Calculations on W2Nb5 (R-3m) with PBEsol yield a density of states within about 0.2 eV of the Fermi level of 0.981 states/eV per atom, a shear modulus (Hill average) of 49.18 GPa, a Young's modulus (Hill average) of 137.2 GPa, an elastic constant C11 of 274.1 GPa, an elastic constant C12 of 185.5 GPa and an elastic constant C13 of 185.0 GPa. Calculations on PtBaGe2 (R-3m) with HSE06 yield a density of states within about 0.2 eV of the Fermi level of 0.280 states/eV per atom and a mean Fermi velocity of 8.058 10⁵ m/s. With MGGAC, we obtain for Fe2Pt (C2/m) (at 3 GPa) a density of states within about 0.2 eV of the Fermi level of 0.634 states/eV per atom, a spin polarisation near the Fermi level of -58.55 % and a largest spin moment on one atom of 3.091 μB. Calculations on LuFe2CoC (P4/mmm) (on the lattice of ScFe2CoC) with r2SCAN (remark: doubtful: a control may not isolate what it is meant to, or may not be quite as described) yield a density of states within about 0.2 eV of the Fermi level of 1.020 states/eV per atom, a spin polarisation near the Fermi level of -47.66 %, an elastic constant C11 of 145.1 GPa, an elastic constant C12 of 109.3 GPa, an elastic constant C13 of 8.71 GPa and an elastic constant C33 of 153.4 GPa. Calculations on ordered Hf0.5Zr1.5MoSi2 (Amm2) (+2% biaxial strain in the (001) plane) with vdW-DF-cx yield a density of states within about 0.2 eV of the Fermi level of 0.389 states/eV per atom. Calculations on monoclinic cobalt monogermanide with r2SCAN yield a density of states within about 0.2 eV of the Fermi level of 0.502 states/eV per atom. With GAM, we obtain for CoFeZr (Imma) a density of states within about 0.2 eV of the Fermi level of 1.081 states/eV per atom, a spin polarisation near the Fermi level of -27.24 % and a largest spin moment on one atom of 2.499 μB. Calculations on Al3RhIr2Zr3 (P-62m) with HSE06 yield a density of states within about 0.2 eV of the Fermi level of 0.384 states/eV per atom. With HSE06, we obtain for FeCu4S5 (I-4) a density of states within about 0.2 eV of the Fermi level of 0.271 states/eV per atom, a spin polarisation near the Fermi level of 96.65 % and a largest spin moment on one atom of 3.659 μB. Calculations on CrK2Se2 (Ibam) with r2SCAN (remark: not the ground state) yield a density of states within about 0.2 eV of the Fermi level of 0.374 states/eV per atom, a spin polarisation near the Fermi level of 100 % and a largest spin moment on one atom of 3.655 μB. With LDA, we obtain for cesium cobalt trichloride (CsCoCl3) (P6_3/mmc) a density of states within about 0.2 eV of the Fermi level of 0.941 states/eV per atom, a spin polarisation near the Fermi level of -99.88 % and a largest spin moment on one atom of 2.394 μB. In the lab, it shows an ordered moment of 3.11 μB (for Co, extrapolated to 0 K, by neutron diffraction, on a single crystal). Calculations on CuBa2H6 (I4/mmm) with PBEsol yield a density of states within about 0.2 eV of the Fermi level of 0.154 states/eV per atom.